First-principles data

Formula	Symmetry	System	Theory	Result	expt.
PbSn4Se5	I4/m, #87	-	DFT (r2SCAN)	a-axis length 9.578 Å; lattice parameter c 6.052 Å; ρ 6.442 g/cm^3; ⟨d_NN⟩ 2.989 Å; d_min(Sn–first shell) 2.979 Å; longest Sn bond length in the first coordination shell 3.043 Å	-
TiCuBaH6	F-43m, #216	-1% strain applied along the [111] axis	DFT-PBEsol	a-axis length 7.554 Å; ρ 3.926 g/cm^3; ⟨d_NN⟩ 1.933 Å; d_min(H–first shell) 1.813 Å; longest H bond length in the first coordination shell 1.959 Å; mean transverse strain ε_trans 0.538 %	-
Pt8Mg	I4/mmm, #139	-	DFT (r2SCAN)	a-axis length 8.352 Å; lattice parameter c 3.934 Å; ρ 19.18 g/cm^3; ⟨d_NN⟩ 2.751 Å	-
CoFeSi	Pnma, #62	under an applied pressure of 2.5 GPa	DFT-PBEsol	a-axis length 4.804 Å; lattice parameter b 3.663 Å; lattice parameter c 6.966 Å; ρ 7.741 g/cm^3; ⟨d_NN⟩ 2.278 Å; d_min(Si–first shell) 2.265 Å	CoFeSi (Pnma): a = 4.942, b = 3.776, c = 7.172 Å (powder, Guinier X-ray diffraction, on the paper's own axes)
pavonite (Bi3AgS5)	-	ε_biax = -1.5% in the (100) plane	DFT (r2SCAN)	a-axis length 13.73 Å; lattice parameter b 3.977 Å; lattice parameter c 16.35 Å; ρ 6.685 g/cm^3; ⟨d_NN⟩ 2.626 Å; d_min(S–first shell) 2.531 Å	Bi3AgS5 (C2/m): a = 13.305, b = 4.042, c = 16.417 Å (X-ray diffraction, on the paper's own axes); unstrained Bi3AgS5 (pavonite, C2/m): density = 6.79 g/cm³ (X-ray density from cell)
AlRu5Nb2	Pmmm, #47	-	DFT (r2SCAN)	a-axis length 3.538 Å; lattice parameter b 4.051 Å; lattice parameter c 8.198 Å; ρ 10.15 g/cm^3; ⟨d_NN⟩ 2.669 Å	-
Pt8Co4Fe	C2/m, #12	under an applied pressure of 8 GPa	DFT-PBEsol	a-axis length 8.372 Å; lattice parameter b 3.752 Å; lattice parameter c 10.94 Å; ρ 17.96 g/cm^3; ⟨d_NN⟩ 2.591 Å; mean distance between the platinum site and the 12 closest atoms 2.657 Å	-
Co3WSi5	I-4m2, #119	-	DFT (r2SCAN)	a-axis length 3.805 Å; lattice parameter c 16.33 Å; ρ 7.036 g/cm^3; ⟨d_NN⟩ 2.326 Å; d_min(W–first shell) 2.342 Å; longest W bond length in the first coordination shell 2.342 Å	-
Li2MoO4	Fd-3m	-	DFT-PBEsol	a-axis length 8.390 Å; ρ 3.910 g/cm^3; ⟨d_NN⟩ 1.874 Å	a = 8.434 Å (spinel, high-temperature phase, phenakite type under normal conditions); Li2MoO4 (R-3): density = 3.03 g/cm³ (single crystal)
InB3N3P	Amm2	-	DFT-PBEsol	a-axis length 2.596 Å; lattice parameter b 7.764 Å; lattice parameter c 11.27 Å; ρ 3.220 g/cm^3; ⟨d_NN⟩ 1.567 Å; d_min(In–first shell) 2.226 Å	-
AgMn2Hf3	P4/mmm, #123	-	DFT (r2SCAN)	a-axis length 3.158 Å; lattice parameter c 10.17 Å; ρ 12.33 g/cm^3; ⟨d_NN⟩ 2.730 Å; d_min(Hf–first shell) 2.650 Å; longest Hf bond length in the first coordination shell 3.158 Å	-
HgZn7Se7Te	P3m1, #156	-	hybrid DFT (HSE06)	a-axis length 4.102 Å; lattice parameter c 27.02 Å; ρ 5.646 g/cm^3; ⟨d_NN⟩ 2.490 Å	-
MgGa2Te4	I422	at 4 GPa	DFT (r2SCAN)	a-axis length 7.637 Å; lattice parameter c 6.511 Å; ρ 5.896 g/cm^3; ⟨d_NN⟩ 2.696 Å	-
Sn3Cd2MgO6	P4mm, #99	-	r2SCAN+rVV10	a-axis length 3.969 Å; lattice parameter c 12.65 Å; ρ 5.843 g/cm^3; ⟨d_NN⟩ 2.168 Å	-
WNb4Se10	R3m, #160	-	r2SCAN+rVV10	a-axis length 3.431 Å; lattice parameter c 96.33 Å; ρ 6.822 g/cm^3; ⟨d_NN⟩ 2.586 Å; d_min(W–first shell) 2.557 Å; longest W bond length in the first coordination shell 2.558 Å	-
Co5Nb	Cmmm, #65	ferromagnetic configuration	DFT-PBEsol	a-axis length 3.548 Å; lattice parameter b 10.70 Å; lattice parameter c 3.545 Å; ρ 9.564 g/cm^3; ⟨d_NN⟩ 2.433 Å	-